DFT results

We ran SevenNet-0 (machine-learned potential) on InAlAsSb [R3m] and found that its volume is 29.4 Å3/atom.
When P replacing S (P_S) in ordered NiSe0.5S0.5 [P3m1] (1 in 9) is calculated with DFT (PBEsol), the a-axis lattice constant is 3.522 angstrom, the c-axis lattice parameter is 5.114 angstrom, the average distance from the impurity site to the 6 nearest atoms is 2.313 angstrom and the atomic volume change ΔΩ/Ω_0 is -0.123 %.
We ran DFT (PBEsol) on CsCl-type ScRu and found that its volume is 15.9 Å3/atom. Experimentally, it has a volume of 16.43 Å³/atom (diffraction).
We ran HSE06 hybrid DFT on ordered Hf0.5Ti0.5O2 [Pmmm] and found that its calculated band-gap energy is 3.32 eV. Measurements on Hf0.5Ti0.5O2 (orthorhombic, Pbcn) find an optical gap of 3.42 eV (nanostructure, nanocrystalline sputtered film, allowed indirect transition, optical transmission).
When ZrTiSi2 [Pmc21] is calculated with BLYP (remark: doubtful: it includes the strain energy of another functional's geometry), the formation energy is -0.57 eV/atom.
We ran HSE06@PBE on a (100) film of Mg3H2Cl4 (about 7 Å thick (on the ordered crystal's own axes), with Br for the outermost Cl) and found that its electron affinity χ is 2.72 eV.
We ran PET-MAD-S 1.6 (machine-learned potential) on ScTaRu2 [Fm-3m] and found that its volume is 16.0 Å3/atom.
When the (10-10) surface of wurtzite AlP [P63mc] (10.0 Å film) is calculated with HSE06@PBE, the calculated minimum vertical band gap is 2.725 eV. In experiments on bulk AlP (F-43m), the smallest direct gap is 3.56 eV (300 K).
We ran DFT (PBEsol) on the (100) ZrGeO4 surface [I-4m2] (5.7 Å film) and found that its mean distance to the closest neighbouring atom is 1.865 angstrom, its slab thickness between the outermost nuclei is 4.690 angstrom and its smallest interatomic separation is 1.761 angstrom.
When a neutral La-on-Y antisite defect (La_Y) in LaYB4C4 [P4/m] (40-atom cell) is calculated with r2SCAN meta-GGA, the D(E) averaged from about 0.4 eV below to about 0.4 eV above E_F is 0.177 states/eV per atom.
We ran DFT (PBEsol) on Ga2Al2SiO8 [C2/m] and found that its elastic Debye temperature θ_D is 696.5 K.
We ran HSE06@PBE on a (110) film of CdTe (about 9 Å thick, with Se for the outermost Te) and found that its calculated minimum vertical band gap is 1.844 eV.